First-principles data

Mg2GeZnO4 (#25) / r2SCAN+rVV10 / softest optical mode frequency at q = 0 (negative if unstable): -261.5 cm⁻¹
TiCoSi (P4/nmm) / r2SCAN meta-GGA / D(E) averaged from about 0.2 eV below to about 0.2 eV above E_F: 0.747 states/eV per atom
HgSb2Te2Cl2 (C2/m) / r2SCAN meta-GGA / calculated smallest valence-to-conduction band gap at the same k-point: 0.803 eV
orthorhombic BaSi2, +0.5% [001] uniaxial strain / DD-r2SCANH / calculated smallest valence-to-conduction band gap at the same k-point: 1.572 eV; vs measured: BaSi2 (Pnma): smallest direct gap = 1.39 eV (film, 500 nm, 295 K, direct absorption edge from photocurrent spectrum)
Ti5HfCN5 (P3m1) / r2SCAN+D3(BJ)-ATM / enthalpy of formation: -1.83 eV atom⁻¹
antiperovskite InLu3N (#221) / HSE06 hybrid DFT / D(E) averaged from about 0.2 eV below to about 0.2 eV above E_F: 0.335 states/eV per atom
SnBeGe2P4 (#82) / r2SCAN meta-GGA / density: 3.979 g/cm^3 / average nearest-neighbor distance: 2.276 Å / lattice constant a: 5.672 Å / average distance from the Sn site to its 4 nearest neighbors: 2.570 Å
Pd2In2AuSb (#166) / HSE06 hybrid DFT / calculated electronic band gap: 0.00 eV
V2Zr2CN3 (#65) / HISS / D(E) averaged from about 0.2 eV below to about 0.2 eV above E_F: 0.132 states/eV per atom
Sn4S3SeTe4 (#156) / r2SCAN+rVV10 / enthalpy of formation: -0.27 eV atom⁻¹
MgCdZn2O4 (I-42m) / GGA-PBEsol (remark: doubtful) / mean electronic dielectric constant ε_∞: 5.001 / orientation-averaged phonon thermal conductivity at 300 K: 14.01 W/(m·K) / κ_L perpendicular to c at 300 K: 14.90 W/(m·K) / c-axis component of the lattice thermal conductivity tensor at 300 K: 12.23 W/(m·K) / mean κ_lat of the monoisotopic crystal at T = 300 K: 14.69 W/(m·K) / polarization-averaged long-wavelength refractive index: 2.236
ZrTi3C2As2 (#156), with the lattice vectors of Ti3TaC2As2 / r2SCAN meta-GGA / calculated electronic band gap: 0.00 eV